r2SCAN+U gives TlCrCl₃ (Cc, no. 9) a mass per unit volume of 4.69 g/cc and an energy relative to competing phases of -6 meV per atom. r2SCAN meta-GGA predicts that RbKCrO₄ (P3m1, no. 156) has a volume of 18.2 Å³ per atom. DD-RSH-CAM with spin-orbit coupling gives BaSrPBr (R3m, no. 160) a calculated bandgap of 2.67 eV. In experiments on CaIrO3 (Cmcm), the saturation moment per atom is 0.008 μB (polycrystal, 5 K, SQUID magnetometry). r2SCAN+rVV10 predicts that calcium iridate (Pnma, no. 62) has a magnetization M of 0.20 Bohr magnetons per atom. r2SCAN+U gives Fr₂Fe₂U₃O₁₃ (R-3m, no. 166) a highest magnetic moment on any atom of 3.66 μ_B, a magnetisation μ_0M of 0.00 T and an energy gain of the FM state over the most stable alternative spin configuration of -129 meV per magnetic atom. r2SCAN meta-GGA predicts that Ba₄Ti₂O₇ (C2/m, no. 12) has a mass per unit volume of 5.84 g/cc, an energy relative to competing phases of 38 meV per atom, an atomization energy per atom of 5.94 eV atom⁻¹ and a DOS(E_F) of 0.12 per eV per atom. r2SCAN meta-GGA predicts that zirconium sulfocarbide (R-3m, no. 166) has a magnetization M of 0.00 Bohr magnetons per atom. GGA-PBE predicts that Cr8NiZn (P4mm) has a volume of 12.0 Å³ per atom. DD-r2SCANH with spin-orbit coupling gives scheelite-type thorium orthogermanate a calculated bandgap of 7.24 eV. r2SCAN meta-GGA predicts that Cr₅O₈ (P-1, no. 2) has a volume of 9.7 Å³ per atom. r2SCAN+rVV10 predicts that rock-salt ScN (Fm-3m) has a magnetization M of 0.00 Bohr magnetons per atom. r2SCAN+U predicts that Ni2PtO4 (Cmmm) has a maximum altermagnetic spin splitting of 0.78 eV, an average altermagnetic spin splitting of 0.080 eV and an E(lowest non-altermagnetic order) − E(lowest altermagnetic order) of 1.1 meV per magnetic atom.